At the HSE06 level, Ba2SrCaTe4 (P2/m) (remark: doubtful: it includes the strain energy of another functional's geometry) shows a mixing energy relative to BaSrTe2 and BaCaTe2 in the R-3m structure of 4.734 meV atom⁻¹. According to MACE-MPA-0 (machine-learned potential), Hf3Sc3Ru4Ni2 (I4/mmm) has a formation energy from the elements of -0.66 eV/atom. According to PET-MAD-S 1.6 (machine-learned potential), CaCdPH (P63mc, hexagonal) has a bulk modulus B of 52 GPa. According to LDA, Ti5Ga2Sn (Fmmm, orthorhombic) has a density of states within about 0.4 eV of the Fermi energy of 1.287 states/eV per atom. At the MS-B86bl level, Pt incorporated on the Pd sublattice (12-fold site) in La3Pd5Si (C2/m, monoclinic) (1 in every 20 substituted) (remark: doubtful: it includes the strain energy of another functional's geometry) shows a substitutional energy of -0.40 eV. When In0.2Al0.8N (alloy, P63mc) is measured, the band gap is 4.24 eV (film, along c, 300 K, spectroscopic ellipsometry). According to DD-RSH-CAM, a neutral N vacancy (next to 2 Al and 2 In) in ordered In0.2Al0.8N (Imm2, orthorhombic) (50 atoms/cell) has a calculated largest energy gap near the Fermi level of 2.489 eV, a calculated energy gap between occupied and unoccupied states of 1.673 eV, a total spin moment per cell of 1 μB and a largest local spin magnetic moment μ_spin of 0.047 μB. According to r2SCAN, neutral interstitial H in Zr4V4RuNi3 (Amm2, orthorhombic) (36 atoms/cell) has a largest atomic shift in the host crystal of 0.050 Å. According to PBEsol, a (100) film of Mg2Ir3Zn6 (about 9 Å thick (on the ordered crystal's own axes), with Cd for the outermost Mg) has an average nearest-neighbor distance of 2.576 Å, an out-of-plane distance between the outermost atoms of 7.842 Å and a distance from a substituent to the closest unsubstituted atom of the slab of 2.714 Å. At the TM level, Ga substituting for Si (next to 4 C) in Si2C (I-4m2) (1 in 20) shows a density of states within about 0.4 eV of the Fermi energy of 0.161 states/eV per atom. At the SevenNet-l3i5 (machine-learned potential) level, YMn4Si2 (Cmmm, orthorhombic) shows a bulk modulus B of 125 GPa. According to rev-vdW-DF2, a freestanding sheet of PdSeS (P3m1, trigonal) (3-layer) (remark: doubtful) has a work function Φ of 5.14 eV. According to r2SCAN, Ga incorporated on the Au sublattice (14-fold site) in Ca3ScAu4 (P4/mmm, tetragonal) (1 in every 16 substituted) (remark: doubtful: the k-mesh, or the interpolation on it, may be too coarse) has an a of 3.522 Å and a lattice parameter c of 14.43 Å.